formula; space group; case; experiment; method; remark; calculated band gap [eV]
LuBrI2; P21/m; -; -; HSE06 hybrid DFT; -; 3.52
CuPt2Si (copper platinum silicide); C2/m; -; -; HSE06 hybrid DFT; -; 0.00
SrCaBi2O6 (strontium calcium bismuth oxide); R3; (10-10) in-plane biaxial strain of -2.25%; -; HLE16; -; 2.18
antimony selenobromide; P21/m; -; SbSeBr (SbSI type, Pnma): band gap 1.84 eV; r2SCAN+D3(BJ); -; 1.10
ScSb3Se4S2; Pm; -; -; r2SCAN+D3(BJ); -; 0.87
NaInRuH6 (sodium indium ruthenium hydride); P312; -; -; DD-PBE0; -; 3.79
GeSi7; Pm; -; -; HSE06 hybrid DFT; -; 0.88
Sn2Ge2STe2Se; Pm; -; -; HSE06 hybrid DFT; -; 0.81
AgInSn; R-3m; on the lattice of AgAuSn; -; HSE06 hybrid DFT; -; 0.00
lanthanum bromide; Cmcm; -; LaBr3 (P63/m): optical gap 5.4 eV (10 K, synchrotron luminescence excitation spectra); HSE06+D3(BJ); -; 3.73
In3Ga2As5 (indium gallium arsenide); Imm2; -; -; DFT-LDA; -; 0.00
germanium ditelluride; P63mc; -; GeTe2 (phase not stated): optical gap 0.82 eV (film, annealed at 100 °C, partly crystallised, Tauc plot); HSE06 hybrid DFT; -; 0.00
delafossite silver indium oxide; R-3m; -; optical gap 1.9 eV (optical onset); DFT-LDA; -; 0.31
Ba2H2O2ClBr; P3m1; fixed Sr2H2O2ClBr cell; -; HSE06 hybrid DFT; -; 6.34
Cd2Si2PSb3; C2; -; -; PBEsol0+SOC; -; 1.63
Li3IrO4 (lithium iridium oxide); Cmmm; -; -; HSE06 hybrid DFT; not the ground state; 1.74
Na2Li2SnO4; C2/m; +3% uniaxial strain along [100]; -; r2SCAN meta-GGA; -; 2.73
ScAlN2 (scandium aluminum nitride); R-3m; -; -; HSE06 hybrid DFT; -; 1.89
ScRhZn4; F-43m; -1.2% uniaxial strain along [001]; -; HSE06 hybrid DFT; -; 0.48
MgCdSn2P4 (magnesium cadmium tin phosphide); I-4; -; -; HLE17; -; 1.22
Ba2Rh2Zn; R-3m; -0.8% biaxial strain in the (0001) plane; -; HSE06 hybrid DFT; -; 0.00
GaAl2As2Bi; Cm; fixed GaAl2As2Sb cell; -; HSE06 hybrid DFT; -; 1.05
Cd3GeI8; R-3m; (0001)-plane biaxial strain: +1%, cell clamped out of plane; -; HISS; -; 2.82
ScGaN2 (scandium gallium nitride); R-3m; ε_[0001] = -2%, uniaxial; -; DD-RSH-CAM; -; 2.79
η-AuSn4; Ccce; (001) in-plane biaxial strain of -0.8%; -; HSE03+SOC; -; 0.00
Hf2ZrAl; P4/mmm; -; -; r2SCAN meta-GGA; -; 0.00
As2SSe2; R-3m; (0001) in-plane biaxial strain of -1.5%; unstrained As2SSe2 (amorphous): optical gap 1.94 eV; B1WC; -; 1.13
Fe2AsPTe2; P-1; -; -; HSEsol; -; 1.72
TiTaNi2Al4 intermetallic; Pmm2; ε_[001] = -1%, uniaxial; -; HSE06 hybrid DFT; -; 0.00
MgZrRu4 intermetallic; F-43m; -; -; optB88-vdW; -; 0.00
TaMo5 intermetallic; P2/m; +2% strain along the [100] axis, no transverse cell relaxation; -; HSE06 hybrid DFT; -; 0.00
Na2LaAgI6; P-3m1; -; -; HSE06 hybrid DFT; -; 3.81